Calculated properties

Compound	Symmetry	System	Functional	Remark	Theoretical direct gap Eg,dir [eV]	expt.
MgCdZn₂S₄	#156	-1% uniaxial strain along [0001]	PBE0@PBE	-	3.350	-
HfTi₂SiO₈	#47	at 7.5 GPa	B3LYP	-	3.178	-
WMoSe₃S	#156	-	GFN1-xTB (tight binding)	-	0.940	-
TaNbO5	Pmc21	+1.5% biaxial strain in the (010) plane	LAK	-	3.203	-
matlockite-type SrFCl	P4/nmm	-	SCAN	-	6.494	-
orthorhombic GeS	Pnma	-1% uniaxial strain along [001]	HSE06@PBE	-	1.752	unstrained GeS (Pnma): smallest direct gap = 1.59 eV (single crystal, 295 K, photoreflectance)
berthierite (FeSb₂S₄)	#62	at 4 GPa	DFT (LDA)	doubtful: the gap is so narrow that the bands may be crossed or inverted	0.408	-
MgCdZn₂O₄	#38	+0.8% uniaxial strain along [010]	HSE06@PBE	-	2.269	-
Hf₃ZrS₃Se₅	#156	+3.6% biaxial strain in the (0001) plane	PBE+D3(BJ)	-	1.080	-
B20 RuGe	P213	+0.75% biaxial strain in the (001) plane	DFT (PBE)	doubtful: the gap is so narrow that the bands may be crossed or inverted	0.234	unstrained RuGe (B20 cubic, P213): band gap = 0.15 eV (ceramic, electrical resistivity)
GaAl3As4	Amm2	+2.4% biaxial strain in the (100) plane, other dimensions held	GW (G₀W₀@PBE)	-	1.612	unstrained Ga0.25Al0.75As (alloy, F-43m): smallest direct gap = 2.42 eV (300 K, Schottky barrier photoresponse)
rutile HfO₂	#136	at 6 GPa	GW (G₀W₀@PBE)	-	5.554	HfO2 (phase not stated) at ambient pressure: smallest direct gap = 5.9 eV
BN	-	nanosheet	non-SCC DFTB+LJ (tight binding)	-	3.925	-
Ge₂N₂O	#36	-1.5% uniaxial strain along [001]	PBE0@PBE	-	5.255	-
SnCdO₂	#36	at 1 GPa	DFT (LDA)	-	1.257	-
Cd2SeTe	Pmn21	+4.5% shear strain between [001] and [100]	DFT (r2SCAN)	-	0.801	-
cubic PbTiO3	Pm-3m	-	DFT (PBEsol)	-	1.605	-
GaS	-	nanosheet, +1.2% biaxial strain in its plane	PW91+SOC	-	2.033	-
CuAu2TeS3I	Cm	on the lattice of CuAg2TeS3I	WC	doubtful: the gap is so narrow that the bands may be crossed or inverted	0.362	-
Cs₂FI	#166	-	DFT (PBE)	-	3.576	-
Na2CO3	C2/m	+3% biaxial strain in the (001) plane, other dimensions held	DFT (PBEsol)	-	3.755	-
SnS₂	#122	-4.5% biaxial strain in the (100) plane	DFT (r2SCAN)	-	1.911	unstrained SnS2 (P-3m1): smallest direct gap = 2.88 eV (optical measurement)
La₂Zr₂O₇ pyrochlore	-	-1.6% uniaxial strain along [001]	HSE06@PBE	-	5.608	-
InGaAl₂Sb₄	#8	-	GW (G₀W₀@PBEsol)	-	0.944	-